Computed values

Compound  Symmetry  System  observed  Functional  Remark  Result
trigonal InAl₂As₃  P3m1, trigonal  +2.4% uniaxial deformation along [0001]  -  DFT (LDA)  -  lowest optical phonon at the zone centre (negative if imaginary) 49.25 cm⁻¹
triclinic LuAgV₄O₁₂  P1̄, triclinic  -  -  MACE-MPA-0 (machine-learned potential)  -  lowest optical phonon at the zone centre (negative if imaginary) 31.47 cm⁻¹
TaNi2  I4/mmm  at 5 GPa  -  DFT (PBE)  doubtful: differences from other cells or methods may come from unequal k-meshes, smearings or other settings  lowest optical phonon at the zone centre (negative if imaginary) 176.9 cm⁻¹
tetragonal CaAl₂HfO₆  I4̄2m, tetragonal  -  -  MACE-MPA-0 (machine-learned potential)  -  lowest optical phonon at the zone centre (negative if imaginary) -241.4 cm⁻¹
Ga3PAs2  P3m1  +0.75% biaxial strain in the (0001) plane  -  DFT (PBE)  -  lowest optical phonon at the zone centre (negative if imaginary) 56.42 cm⁻¹
rhombohedral In₂GaAlSb₄  R3m, rhombohedral  -  -  DFT (PBEsol)  -  lowest optical phonon at the zone centre (negative if imaginary) 27.72 cm⁻¹
willemite-II silicon nitride  I4̄3d, cubic  uniaxially strained by +2% along [001], zero transverse strain  unstrained Si3N4 (P63/m): electronic permittivity = 4; unstrained Si3N4 (amorphous): refractive index = 2.05 (298 K)  DFT (PBE)  -  lowest optical phonon at the zone centre (negative if imaginary) 276.0 cm⁻¹; mean electronic relative permittivity 4.738; long-wavelength refractive index (mean over directions) 2.177; birefringence (extraordinary less ordinary index) 0.009
wurtzite indium phosphide  -  (0001) in-plane biaxial strain of +2%  -  PET-OMAD-S+D3(BJ) (machine-learned potential)  -  lowest optical phonon at the zone centre (negative if imaginary) 53.54 cm⁻¹
gallium antimonide (GaSb)  -  -1.5% uniaxial deformation along [111]  -  DFT (PBEsol)  -  lowest optical phonon at the zone centre (negative if imaginary) 222.4 cm⁻¹
tetragonal ordered CdSe₀.₂Te₀.₈  I4̄, tetragonal  -  -  PET-OMat-S+D3(BJ) (machine-learned potential)  -  lowest optical phonon at the zone centre (negative if imaginary) 36.76 cm⁻¹
antiperovskite Co₃ZnN  -  -  -  PET-OMat-S (machine-learned potential)  -  lowest optical phonon at the zone centre (negative if imaginary) 167.8 cm⁻¹
L12 PtFe₃  -  -  -  SevenNet-0 (machine-learned potential)  -  lowest optical phonon at the zone centre (negative if imaginary) 78.24 cm⁻¹
monoclinic zinc metasilicate (ZnSiO₃)  C2/m, monoclinic  +2% uniaxial deformation along [010]  -  PET-MAD-S 1.6+D3(BJ) (machine-learned potential)  -  lowest optical phonon at the zone centre (negative if imaginary) 107.2 cm⁻¹
tetragonal LaYN₂  P4/mmm, tetragonal  -  -  AM05  doubtful: differences from other cells or methods may come from unequal k-meshes, smearings or other settings  lowest optical phonon at the zone centre (negative if imaginary) -346.3 cm⁻¹
trigonal ordered ZnSe₀.₅Te₀.₅  P3m1, trigonal  (112̄0) in-plane biaxial strain of -1.5%  -  DFT (PBEsol)  -  lowest optical phonon at the zone centre (negative if imaginary) 40.80 cm⁻¹
trigonal ordered MoS₁.₅Se₀.₅  P3m1, trigonal  +2.4% [112̄0]/[0001] shear strain  -  PBE+D3(BJ)  -  lowest optical phonon at the zone centre (negative if imaginary) 32.74 cm⁻¹
Hg₂PBr  -  sheet  -  PET-OMAD-S (machine-learned potential)  -  lowest optical phonon at the zone centre (negative if imaginary) 22.50 cm⁻¹
orthorhombic ZrNbSi₂  Pmmm, orthorhombic  pressurized to 7.5 GPa  -  PET-OMAD-S (machine-learned potential)  -  lowest optical phonon at the zone centre (negative if imaginary) -47.23 cm⁻¹
tetragonal LaCa  P4/mmm, tetragonal  -  -  SevenNet-0 (machine-learned potential)  -  lowest optical phonon at the zone centre (negative if imaginary) 67.39 cm⁻¹
theta-tantalum nitride  -  -  -  DFT (PBE)  -  lowest optical phonon at the zone centre (negative if imaginary) 511.4 cm⁻¹
orthorhombic Sc₆GaN₇  Immm, orthorhombic  -  -  SevenNet-l3i5 (machine-learned potential)  -  lowest optical phonon at the zone centre (negative if imaginary) 51.36 cm⁻¹
cubic LiAgS  F4̄3m, cubic  -  -  PBE+D3(BJ)  -  lowest optical phonon at the zone centre (negative if imaginary) 165.1 cm⁻¹
SiGe  P3m1  at 2 GPa  -  PET-MAD-S 1.6 (machine-learned potential)  -  lowest optical phonon at the zone centre (negative if imaginary) 60.91 cm⁻¹
trigonal CaTiO₂Se  P3m1, trigonal  -  -  MACE-MPA-0 (machine-learned potential)  -  lowest optical phonon at the zone centre (negative if imaginary) 144.2 cm⁻¹
orthorhombic InCuSe  Cmme, orthorhombic  -  -  SevenNet-l3i5 (machine-learned potential)  -  lowest optical phonon at the zone centre (negative if imaginary) -26.86 cm⁻¹
orthorhombic TaTiSi₂  Cmmm, orthorhombic  (010) in-plane biaxial strain of +1.6%  -  DFT (r2SCAN)  -  lowest optical phonon at the zone centre (negative if imaginary) 45.27 cm⁻¹
InAu3O2  R-3m  -  -  SevenNet-0 (machine-learned potential)  doubtful: it relaxed to a cell whose proportions differ from the given one's by over 8%  lowest optical phonon at the zone centre (negative if imaginary) -40.84 cm⁻¹
antifluorite magnesium plumbide  -  +2% uniaxial deformation along [110]  -  PET-OMat-S (machine-learned potential)  -  lowest optical phonon at the zone centre (negative if imaginary) 153.4 cm⁻¹
tetragonal PbSrTi₂O₆  P4mm, tetragonal  -  -  MACE-MPA-0 (machine-learned potential)  -  lowest optical phonon at the zone centre (negative if imaginary) -78.57 cm⁻¹
cubic Mo₆IrPt  Pm3̄, cubic  -  -  PET-OMat-S (machine-learned potential)  -  lowest optical phonon at the zone centre (negative if imaginary) 92.98 cm⁻¹
AuScBr4  C2/m  -  -  PBE+D3(BJ)  -  lowest optical phonon at the zone centre (negative if imaginary) -38.43 cm⁻¹
rhombohedral bismuth  -  (0001) in-plane biaxial strain of -0.75%  -  DFT (PBEsol)  -  lowest optical phonon at the zone centre (negative if imaginary) 70.27 cm⁻¹